formula, space group, system, method, atomic volume [Å³/atom], observed
MgMnScO4, P212121, -, r2SCAN+U, 11.3, -
orthorhombic Cs2LaF5, Pnma, -, r²SCAN, 21.8, -
orthorhombic CoRhGe, Pnma, -, r²SCAN, 13.0, -
Ba2Mn2Ni8Be5SiAs4, I4/mmm, -, r²SCAN, 14.5, -
trigonal Ni2Fe2O3(SeO3)2, P321, -, r2SCAN+U+rVV10, 11.9, -
monoclinic Ti5Si2O, P2_1/m, -, r²SCAN, 13.9, -
monoclinic Ga3S4, Cc, -, r2SCAN+rVV10, 22.0, -
monoclinic InGa3S6, Cm, -, r2SCAN+rVV10, 21.1, -
tetragonal ZnInGaS4, I-4, -, r2SCAN+rVV10, 22.0, -
tetragonal yttrium monocarbide, I4/mmm, nonmagnetic calculation, r2SCAN+rVV10, 17.6, -
C14 NbFe2, -, -, r2SCAN+rVV10, 13.6, -
orthorhombic trigermanium tetranitride, Imma, -, r²SCAN, 10.0, -
MgV2B6, P63/mmc, -, PBEsol, 8.0, -
Ti2VN3, P2/c, -, r²SCAN, 9.3, -
tetragonal Co2PdZn2, I4/mmm, -, PBEsol, 12.2, -
triclinic Mg2MnSc2V3O2(PO4)4(OH)F, P1, -, r2SCAN+U, 12.7, -
Ba2V3CrAs4, P42/mcm, -, r²SCAN, 22.4, -
monoclinic Cu2Ga5O2N, P2_1/c, -, r²SCAN, 13.9, -
rock-salt lead monoselenide, -, -, r2SCAN+rVV10, 28.9, "volume = 28.45 Å³/atom (120 K, diffraction)"
GaRuO3, P21/c, -, r²SCAN, 10.2, -
tetragonal CuFe2O2F4, P4_2/mnm, -, r2SCAN+rVV10, 10.8, -
WMo3N8, P-6m2, -, r²SCAN, 9.5, -
PbSi6, R-3m, -, r²SCAN, 22.1, -
cubic Sc4Si3, I-43m, -, r²SCAN, 19.5, -
tetragonal Ca3IrO5, P4/mmm, -, r²SCAN, 13.7, -
tetragonal Li4Cu9AlAs2Cl2, P4mm, -, r²SCAN, 14.2, -
hexagonal TaNb2C3, P6_3/mcm, -, r²SCAN, 11.2, -
tetragonal YCu3O3, P4/nmm, -, r²SCAN, 12.3, -
monoclinic FeSeF7, P2_1, -, r2SCAN+U+rVV10, 14.0, -
TaMo2GaB4, Pmmm, -, r²SCAN, 10.3, -
orthorhombic V4MnNiIrSn, Pmm2, -, r²SCAN, 14.2, -
tetragonal Al2BiSb, P-4m2, -, r2SCAN+rVV10, 30.5, -